Crystal & Space group & System & Method & Remark & Result & experiment \\
\hline
Ti2ZrCN2 & I4mm, #107 & - & r²SCAN & - & lattice parameter a 3.109 angstrom; c 13.34 angstrom & - \\
TlIn3N4 & P3m1 & Al substituting for In (site 2 of 3), 1 in 12 & PBEsol & - & lattice parameter a 3.540 angstrom; c 11.49 angstrom; mean dopant-site bond length (CN = 4) 1.957 angstrom; per-atom volume change ΔV/V0 -2.293 % & - \\
lithium orthosilicate & P-1, #2 & oxygen-site nitrogen (N_{O}) (site 2 of 4), substituted fraction x = 1/16 & PBE & - & lattice parameter a 5.053 angstrom; b lattice parameter 5.083 angstrom; c 7.616 angstrom; mean nearest-neighbor distance dNN of the dopant site 1.739 angstrom; per-atom volume change ΔV/V0 1.119 % & - \\
GeSi2 & P-3m1, #164 & germanium-site antimony (Sb_{Ge}), substituted fraction x = 1/8 & PBEsol & - & lattice parameter a 3.925 angstrom; c 9.569 angstrom; mean dopant-site bond length (CN = 4) 2.588 angstrom; per-atom volume change ΔV/V0 1.365 % & - \\
vanadium diselenide & P-3m1, #164 & - & PBE+D3(BJ) & not the ground state & lattice parameter a 3.294 angstrom; c 5.993 angstrom; density ρ 6.160 g/cm^3; mean NN distance 2.468 angstrom; mean interlayer distance 5.993 angstrom & a = 3.348, c = 6.122 Å (CdI2 type) \\
Ca5Si3 & Fmmm, #69 & - & PBEsol & - & lattice parameter a 10.68 angstrom; b lattice parameter 10.69 angstrom; c 14.58 angstrom & - \\
GeBi2Sb2Te7 & P-3m1 & - & rev-vdW-DF2 & - & lattice parameter a 4.346 angstrom; c 23.82 angstrom & - \\
ordered Hf0.25Zr0.75O2 & Pmm2, #25 & zirconium-site vanadium (site 2 of 2), substituted fraction x = 1/12 & PBE & - & lattice parameter a 3.577 angstrom; b lattice parameter 7.277 angstrom; c 5.310 angstrom; mean dopant-site bond length (CN = 4) 1.854 angstrom; per-atom volume change ΔV/V0 0.092 % & - \\
YFe2Si2 & I4/mmm, #139 & silicon-site indium (In_{Si}), substituted fraction x = 1/10 & PBEsol & - & lattice parameter a 3.935 angstrom; c 9.643 angstrom; mean dopant-site bond length (CN = 5) 2.501 angstrom; per-atom volume change ΔV/V0 3.099 % & - \\
tetragonal lead titanate & - & titanium-site bismuth (Bi_{Ti}), 25% Bi-doped & PBEsol & - & lattice parameter a 3.892 angstrom; c 4.673 angstrom; mean dopant-site bond length (CN = 5) 2.158 angstrom; per-atom volume change ΔV/V0 12.49 % & - \\
TiSi & Cmmm & Ge substituting for Si, 25% Ge & PBE & - & lattice parameter a 3.656 angstrom; b lattice parameter 4.319 angstrom; c 3.805 angstrom; mean dopant-site bond length (CN = 12) 2.782 angstrom; per-atom volume change ΔV/V0 2.881 % & - \\
ZrSn2S6 & C2/m, #12 & - & r2SCAN+D3(BJ) & - & lattice parameter a 13.37 angstrom; b lattice parameter 3.657 angstrom; c 8.790 angstrom; density ρ 4.167 g/cm^3; mean NN distance 2.559 angstrom; β (conventional cell) 105.0 ° & - \\
VSSe & P3m1, #156 & - & PBE+D3(BJ) & - & lattice parameter a 3.216 angstrom; c 17.53 angstrom; density ρ 5.141 g/cm^3; mean NN distance 2.380 angstrom; mean interlayer distance 5.843 angstrom & - \\
PdSeS & Pca21 & - & rev-vdW-DF2 & - & lattice parameter a 5.772 angstrom; b lattice parameter 5.676 angstrom; c 7.430 angstrom & - \\
ordered Mg0.5Zn0.5S0.5Se0.5 & P3m1, #156 & - & PBE & - & lattice parameter a 4.038 angstrom; c 26.48 angstrom & - \\
Nb3AsP2 & Imm2, #44 & arsenic-site lead (Pb_{As}) (site 2 of 2), 25% Pb-doped & r²SCAN & - & lattice parameter a 3.427 angstrom; b lattice parameter 10.20 angstrom; c 11.57 angstrom; mean dopant-site bond length (CN = 6) 2.752 angstrom; per-atom volume change ΔV/V0 2.359 % & - \\
WMoN2 & Pmm2 & Sb substituting for W, 12.5% Sb & PBE & - & lattice parameter a 2.899 angstrom; b lattice parameter 2.939 angstrom; c 5.004 angstrom; mean dopant-site bond length (CN = 6) 2.406 angstrom; per-atom volume change ΔV/V0 3.487 % & - \\
Li2AgF6 & P42/mnm, #136 & - & PBEsol & - & lattice parameter a 4.726 angstrom; c 9.016 angstrom; density ρ 3.888 g/cm^3; mean NN distance 1.921 angstrom; smallest interatomic separation 1.903 angstrom & - \\
HfTiO4 & Pmn21 & - & PBEsol & - & lattice parameter a 3.891 angstrom; b lattice parameter 6.222 angstrom; c 9.234 angstrom & - \\
CdZn5S6 & P3m1, #156 & sulfur-site bromine (Br_{S}) (site 1 of 6), substituted fraction x = 1/18 & PBEsol & - & lattice parameter a 3.862 angstrom; c 19.20 angstrom; mean dopant-site bond length (CN = 4) 2.692 angstrom; per-atom volume change ΔV/V0 2.802 % & - \\
KFe2As2 & I4/mmm, #139 & - & PBE & - & lattice parameter a 3.731 angstrom; c 14.28 angstrom; density ρ 5.021 g/cm^3; mean NN distance 2.555 angstrom; smallest interatomic separation 2.342 angstrom & a = 3.842 Å \\
titanium nitride & P63/mmc, #194 & nitrogen-site oxygen (O_{N}), substituted fraction x = 1/18 & PBEsol & - & lattice parameter a 2.909 angstrom; c 5.080 angstrom; mean dopant-site bond length (CN = 6) 2.146 angstrom; per-atom volume change ΔV/V0 0.078 % & - \\
Sn3S4Se2 & P-3m1 & Al substituting for Sn (next to 6 S), 1 in 12 & PBE+D3(BJ) & - & lattice parameter a 3.720 angstrom; c 17.18 angstrom; mean dopant-site bond length (CN = 6) 2.479 angstrom; per-atom volume change ΔV/V0 -3.419 % & - \\
CaCl2-type titanium dioxide & Pnnm, #58 & oxygen-site hydrogen (H_{O}), 6.25% H doping, -1.5% biaxial strain in the (100) plane & PBE & - & lattice parameter a 4.574 angstrom; b lattice parameter 4.752 angstrom; c 2.919 angstrom; mean dopant-site bond length (CN = 3) 2.116 angstrom; per-atom volume change ΔV/V0 0.484 % & - \\